Calculated properties

[GGA-PBE] LaCuHf₂O₆ (No. 123), on the lattice of LaCuTi2O6: average nearest-neighbor distance ⟨d_NN⟩ = 2.093 angstrom, avg. NN distance at the Hf site (6 neighbors) = 1.965 angstrom
[GGA-PBEsol] In2GaAlSe6 (P-6m2): ΔH_f = -0.46 eV atom⁻¹
[r2SCAN meta-GGA] β-cobalt metal: total magnetic moment per atom = 1.77 Bohr magnetons per atom; vs experimental value: saturation moment per atom = 1.7 μB (fcc, bulk phase value)
[GGA-PBE] Ba₃ZrSn₂O₉ (No. 123), +2.4% biaxial strain in the (001) plane, other dimensions held: softest optical mode frequency at q = 0 (negative if unstable) = 59.43 1/cm
[WC] NbP (Pnma), +3.6% biaxial strain in the (100) plane, other dimensions held: DOS near E_F (about ±0.2 eV) = 0.442 states/eV per atom
[HSE06@PBE] Ca3PSb (Pmm2), -0.75% biaxial strain in the (010) plane: computed band gap E_g = 0.92 eV
[EAM (force field)] CoPd₂Ni (No. 65): incompressibility = 174 GPa
[GGA-PBEsol] Ta₂NbC₃ (No. 174), on the lattice of Ta2NbN3: DOS near E_F (about ±0.2 eV) = 0.694 states/eV per atom
[DFT-LDA] wurtzite carborundum, -0.5% uniaxial strain along [0001]: volume = 10.0 Å3/atom; vs experimental value: unstrained SiC (P63mc): volume = 10.34 Å³/atom (diffraction)
[r2SCAN meta-GGA] AlTaO₄ (aluminum orthotantalate) (No. 60), +1.6% biaxial strain in the (010) plane: E(ε) − E(0) = 7.444 meV per atom, average of the two in-plane principal stresses (tension taken as positive) = 7.329 GPa
[GGA-PBE] KAu₃S₂ (No. 12), -0.75% biaxial strain in the (001) plane: maximum first-shell K–neighbour separation r_max = 3.545 angstrom
[GGA-PBEsol] NiAgCu₄Al₂ (No. 160), +1.6% uniaxial strain along [11-20]: DOS near E_F (about ±0.2 eV) = 0.310 states/eV per atom, E(ε) − E(0) = 0.514 meV per atom, uniaxial stress (+ tensile, − compressive) = 1.277 GPa
[GGA-PBE] Ga₃As₂Bi (No. 119): ΔH_f = -0.17 eV atom⁻¹
[GGA-PBE] ordered CdSn₀.₅Ge₀.₅O₃ (No. 146): volume = 12.7 Å3/atom
[SCAN] hcp elemental magnesium, at 8 GPa: DOS near E_F (about ±0.2 eV) = 0.344 states/eV per atom
[r2SCAN meta-GGA] BaAg₂SnS₄ (No. 23): electron effective mass = 0.31 m0